Simulation summary

r²SCAN+rVV10 run on HfSnO4 (C2/m, No. 12), (110) slab, 11.3 Å thick film finished: ionization energy = 7.6 eV
PBE+D3(BJ) run on Ga2BAs3 (P3m1, No. 156), (11-20) slab, 5.8 Å thick film (remark: doubtful: it includes the strain energy of another functional's geometry) finished: surface energy = 0.8 J/m2
PBE+D3(BJ) run on VSnS4 (P2/m), sheet, 1 layer finished: cleavage energy = 0.4 J/m2
DFT (LDA) run on In2SeS (R3m, No. 160), P substituting for S (P_S) (site 1 of 2), on 1 of 8 sublattice sites finished: substitution energy = 1.9 eV
DFT (LDA) run on FeCu3 (P4/mmm), (110) surface, 7.2 Å film finished: work function = 4.5 eV
rev-vdW-DF2 run on ClF3 (Cmc2_1, No. 36) finished: volume = 15 Å³/atom; vs expt.: ClF3 (P21/c): volume 16.09 Å³/atom (diffraction)
DFT-PBEsol run on CsCl-type GdCd (Pm-3m, No. 221), (110) slab, 21.0 Å thick film finished: work function = 3.5 eV
PBEsol+D3(BJ) run on CdHgI4 (P-4m2, No. 115), Te substituting for I (Te_I) (next to 2 Cd), 12.5% Te doping (remark: doubtful) finished: net spin moment of the cell = 0.978 μB, largest spin moment on one atom = 0.375 μB
DFT-PBE run on Li2ScAg2 (C2/m, No. 12), (110) slab, 3.5 Å thick film finished: density of states within about 0.2 eV of the Fermi level = 0.786 states/eV per atom
rev-vdW-DF2 run on BiSb3Se6 (Cm, No. 8), Si substituting for Sb (Si_Sb) (site 1 of 3), on 1 of 9 sublattice sites finished: substitution energy = 0.7 eV
PBE0@PBE run on Hf2ZrSe6 (C2/m), sheet, 1 layer finished: electron affinity = 4.3 eV
DFT-PBEsol run on ZrPbH3 (Cmcm) finished: density of states within about 0.4 eV of the Fermi level = 0.223 states/eV per atom
vdW-DF-cx run on ScGaAl2P4 (P4/mmm), neutral Ga vacancy, under +3% of biaxial strain in the (001) plane, 32-atom cell finished: density of states within about 0.4 eV of the Fermi level = 0.379 states/eV per atom
PET-OMAD-S (machine-learned potential) run on WC-type TaAs, neutral As vacancy (V_As), 36-site supercell, μ_As at the As-rich limit finished: formation energy = 4.0 eV
HSE06@PBE run on GaS (P-6m2), sheet, 3 layers finished: ionization energy = 6.3 eV; vs expt.: GaS (P63/mmc): ionisation energy 6.5 eV (ultraviolet photoemission in ultrahigh vacuum)
DFT-r2SCAN run on tetragonal Pb3O4 finished: mean electron effective mass = 0.39 m_e